DFT results

r2SCAN+D3(BJ) gives triclinic C$_4$H$_4$GaI$_3$N$_2$ [P$\bar{1}$, triclinic] (-1.6% biaxial strain in the (001) plane) a cell volume per atom of 19.1 Å3/atom. Measurements on unstrained C4H4GaI3N2 (P-1) find a volume of 19.56 Å³/atom (123 K, diffraction).

r2SCAN predicts that orthorhombic-II hafnium(IV) oxide (+1.5% biaxial strain in the (001) plane) has a d$_{max}$ from Hf to its first coordination shell of 2.559 Å and an ε$_{zz}$ (z normal to the (001) plane) of -1.232 %.

EAM (force field) predicts that tetragonal Al$_5$CuTi$_4$ [P4/mmm, tetragonal] has a cell volume per atom of 16.9 Å3/atom.

TM gives hexagonal AlNiPdZr [P$\bar{6}$m2, hexagonal] a formation enthalpy of -0.66 eV atom⁻¹.

SevenNet-l3i5 (machine-learned potential) gives double perovskite RuLa$_2$LiO$_6$ (+1.2% biaxial strain in the (001) plane) a total energy per atom referenced to zero strain of 1.619 meV atom⁻¹ and an average in-plane stress (σ$_{xx}$ + σ$_{yy}$)/2 (tensile > 0) of 1.690 GPa.

PBEsol predicts that monoclinic ZnCd$_4$Se$_3$STe [C2, monoclinic] (C2 order with 50% unlike pairs) (remark: doubtful: it relaxed to a cell whose proportions differ from the given one's by over 8%) has a m$_h$* (harmonic average over directions) of 0.161 mₑ and a relative energy taking the Imm2 atomic ordering with 40% unlike-species pairs as zero of -0.198 meV atom⁻¹.

HSE06 gives cubic Re$_3$Ir [Pm$\bar{3}$m, cubic] a cell volume per atom of 14.2 Å3/atom.

HSE06 predicts that hexagonal ZnAg$_4$Sr [P$\bar{6}$m2, hexagonal] has a calculated bandgap of 0.00 eV.

r2SCAN gives hexagonal Al$_2$PtIrMg$_4$ [P$\bar{6}$m2, hexagonal] (-2% biaxial strain in the (0001) plane) a total energy per atom referenced to zero strain of 11.91 meV atom⁻¹ and an average in-plane stress (σ$_{xx}$ + σ$_{yy}$)/2 (tensile > 0) of -5.644 GPa.

r2SCAN gives rhombohedral AlCu$_2$Sr$_2$ [R$\bar{3}$m, rhombohedral] (+2.4% biaxial strain in the (0001) plane) a mean density of states in a window of roughly ±0.2 eV centred on E$_F$ of 0.646 states/eV per atom, a total energy per atom referenced to zero strain of 11.64 meV atom⁻¹ and an average in-plane stress (σ$_{xx}$ + σ$_{yy}$)/2 (tensile > 0) of 2.507 GPa.

MS0 gives orthorhombic TiSr$_4$GeO$_8$ [Cmmm, orthorhombic] (on the lattice of Sr4SiGeO8) (remark: doubtful) a m$_h$* (harmonic average over directions) of 1.408 mₑ.

rMGGAC predicts that monoclinic C$_7$H$_5$IO$_2$ [P2$_1$, monoclinic] (at 1.5 GPa) has a calculated minimum direct band gap of 2.419 eV.

HSE06 gives rhombohedral BeCd$_4$S$_5$ [R3m, rhombohedral] a calculated bandgap of 2.36 eV.

HSE06 predicts that monoclinic SbGa$_3$S$_4$Te$_2$ [Cm, monoclinic] has an a of 12.40 Å, a lattice constant b of 7.197 Å, a c-axis length of 8.077 Å, a mass per unit volume of 4.225 g/cm3, a ⟨d$_{NN}$⟩ of 2.376 Å and a β (conventional cell) of 128.8 deg.

r2SCAN+D3(BJ) gives trigonal GeSn$_3$S$_6$Te$_2$ [P3m1, trigonal] (+2.25% shear strain between [11-20] and [1-100]) a total energy per atom referenced to zero strain of 0.800 meV atom⁻¹ and a stress in shear of 0.548 GPa.

mBEEF predicts that cubic PdCo [Pm$\bar{3}$m, cubic] (remark: doubtful: the run may have ended in a false, metastable or unconverged electronic or spin state) has a magnetic moment per atom of 1.17 μB/atom. In the lab, PdCo (alloy, Fm-3m) shows a saturation moment per atom of 1.165 μB (magnetic induction).

LDA+U predicts that BiVH6 [R-3] has a largest local spin magnetic moment μ$_{spin}$ of 1.849 μB.

HSE06 gives ScFeC2 [Amm2] (on the lattice of ErFeC2) a calculated bandgap of 0.00 eV.

r2SCAN predicts that rhombohedral Lu$_2$CS [R$\bar{3}$m, rhombohedral] has a mass per unit volume of 9.377 g/cm3, a ⟨d$_{NN}$⟩ of 2.527 Å, an a of 3.610 Å, a c-axis length of 18.55 Å and a mean bond length between the Lu site and its 6 nearest neighbours of 2.603 Å.

PBEsol predicts that Pt [Fm-3m] has a cell volume per atom of 15.0 Å3/atom. Experiment gives it a volume of 15.08 Å³/atom (diffraction).

PET-OMat-S (machine-learned potential) predicts that tetragonal Ba$_2$RbCsP$_2$ [P$\bar{4}$m2, tetragonal] has a cell volume per atom of 41.3 Å3/atom.

HISS predicts that cubic Mn$_2$WNb [Fm$\bar{3}$m, cubic] has a mean density of states in a window of roughly ±0.2 eV centred on E$_F$ of 0.339 states/eV per atom and a mean carrier speed at the Fermi energy of 5.767 10⁵ m/s.

HISS predicts that Y3ScGa2Se6 [Cm] (+0.8% biaxial strain in the (100) plane) has a cell volume per atom of 24.6 Å3/atom.

r2SCAN predicts that ilmenite-type calcium metastannate (-4.5% biaxial strain in the (0001) plane) (remark: doubtful: two programs disagree under PBEsol) has a total energy per atom referenced to zero strain of 55.85 meV atom⁻¹.